At the PBE+D3(BJ) level, silver indium disulfide (AgInS2) (No. 166) (remark: without LO-TO splitting) shows a top optical phonon of 263 cm⁻¹.

At the PET-OMat-S (machine-learned potential) level, VNbN2 (No. 156) (remark: without LO-TO splitting) shows a top optical phonon of 571 cm⁻¹.

At the MACE-MPA-0 (machine-learned potential) level, Sn2PbAu2Li (No. 160) (remark: without LO-TO splitting) shows a top optical phonon of 229 cm⁻¹.

At the PET-OMat-S (machine-learned potential) level, VMnP2 (No. 164) (remark: without LO-TO splitting) shows a top optical phonon of 383 cm⁻¹.

According to PET-OMat-S (machine-learned potential), NiCo2Rh (No. 123) (remark: without LO-TO splitting) has a top optical phonon of 238 cm⁻¹.

At the DFT (PBE) level, SnPbTi2O6 (No. 148) (remark: without LO-TO splitting) shows a top optical phonon of 631 cm⁻¹.

At the r2SCAN meta-GGA level, R8 Si (R-3) (remark: without LO-TO splitting) shows a top optical phonon of 478 cm⁻¹. Experimentally, Si (Fd-3m) has a highest zone-centre phonon of 520 cm⁻¹ (Raman scattering).

According to PET-OMat-S (machine-learned potential), AlGaN2 (No. 156) (-1% equibiaxial strain in (0001)) (remark: without LO-TO splitting) has a top optical phonon of 696 cm⁻¹.

At the PET-OMAD-S (machine-learned potential) level, In2GaAlS6 (P-6m2) (at 1 GPa) (remark: without LO-TO splitting) shows a top optical phonon of 453 cm⁻¹.

At the r2SCAN meta-GGA level, SnSi3 (No. 156) (uniaxially strained by +1.2% along [1-100]) (remark: without LO-TO splitting) shows a top optical phonon of 466 cm⁻¹.

According to EAM (force field), PtAgMo6 (No. 200) (remark: without LO-TO splitting) has a top optical phonon of 332 cm⁻¹.

At the PET-OMAD-S (machine-learned potential) level, SnGaLu (No. 74) (remark: without LO-TO splitting) shows a top optical phonon of 241 cm⁻¹.

According to rev-vdW-DF2, GaN (P63/mmc) (remark: without LO-TO splitting) has a top optical phonon of 714 cm⁻¹. As measured, GaN (F-43m) has a highest zone-centre phonon of 552 cm⁻¹.

At the SevenNet-l3i5 (machine-learned potential) level, Ru2CaSrO6 (No. 121) (remark: without LO-TO splitting) shows a top optical phonon of 561 cm⁻¹.

At the DFT (PBEsol) level, Sn4SeTe3 (No. 123) (-1.5% equibiaxial strain in (001)) (remark: without LO-TO splitting) shows a top optical phonon of 114 cm⁻¹.

According to PET-OMat-S (machine-learned potential), Ta3VO8 (Cmmm) (remark: without LO-TO splitting) has a top optical phonon of 757 cm⁻¹.

According to CHGNet 0.3.0 (machine-learned potential), a sheet of Bi2Se3 (remark: without LO-TO splitting) has a top optical phonon of 115 cm⁻¹.

At the DFT-LDA level, a sheet of SnS (-1.5% biaxial strain in its plane) (remark: without LO-TO splitting) shows a top optical phonon of 299 cm⁻¹.

According to DFT (PBEsol), Ba2STe (No. 166) (+0.75% equibiaxial strain in (0001)) (remark: without LO-TO splitting) has a top optical phonon of 166 cm⁻¹.

According to DFT (PBEsol), L10 CuAu (remark: without LO-TO splitting) has a top optical phonon of 204 cm⁻¹.

According to PET-OMAD-S (machine-learned potential), CuAgN (No. 64) (remark: doubtful: it relaxed to a cell whose proportions differ from the given one's by over 8%; without LO-TO splitting) has a top optical phonon of 670 cm⁻¹.

According to DFT-LDA, ZnMgO2 (No. 156) (+3% equibiaxial strain in (11-20)) (remark: without LO-TO splitting) has a top optical phonon of 557 cm⁻¹.

At the EAM (force field) level, L12 Ni3Fe (Pm-3m) (remark: without LO-TO splitting) shows a top optical phonon of 311 cm⁻¹.

At the PET-OMat-S (machine-learned potential) level, rutile SnO2 (P42/mnm) (+3% biaxial strain in the (001) plane) (remark: without LO-TO splitting) shows a top optical phonon of 655 cm⁻¹. In the lab, unstrained SnO2 (rutile, P42/mnm) shows a highest zone-centre phonon of 777 cm⁻¹ (single crystal, B2g mode).